Calculated properties

In experiments on Be3Mn4Si3O12S (P-43n), the volume is 12.14 Å³/atom (diffraction). Calculations on helvite (Be₃Mn₄Si₃O₁₂S) with vdW-DF2 yield a mean atomic volume of 12.9 Å³/atom.
In the lab, KF (Fm-3m) shows a formation enthalpy of -567 kJ/mol, or -2.94 eV/atom (298.15 K, National Bureau of Standards evaluated thermochemical data). Calculations on B1 KF with DFT (PBE) yield an E_form of -2.72 eV atom⁻¹.
Calculations on Li2MoO4 (space group R-3) with DFT (PBEsol) yield a theoretical VBM–CBM gap of 4.43 eV.
Experimentally, NiCl2 (R-3m) has an ordered moment of 2.11 μB (for Ni). Calculations on CdCl2-type NiCl₂ with DFT-LDA yield a spin magnetic moment of Ni of 1.36 μ_B.
In experiments on GaP (F-43m), the formation enthalpy is -24.8 kcal/mol (sphalerite, 298 K, from cell with red phosphorus, emf). Calculations on zinc blende GaP (space group F4̄3m) with PBE0 yield an E_form of -0.54 eV atom⁻¹.
With mBJ, we obtain for cubic SrF₂ (space group Fm3̄m) (based on the r2SCAN crystal structure) a theoretical lowest direct bandgap of 10.85 eV.
When CuS0.5O2.5 (alloy, C2/m) is measured, the saturation moment per atom is 0.0575 μB (along b, 1.5 K, neutron diffraction). With DFT (PBE), we obtain for dolerophanite (Cu₂O(SO₄)) (remark: in its own antiferromagnetic order) a magnetic moment per atom of 0.00 Bohr magnetons per atom.
With DFT (PBE), we obtain for hexagonal MnPtGa (space group P63/mmc) an E_form of -0.43 eV atom⁻¹.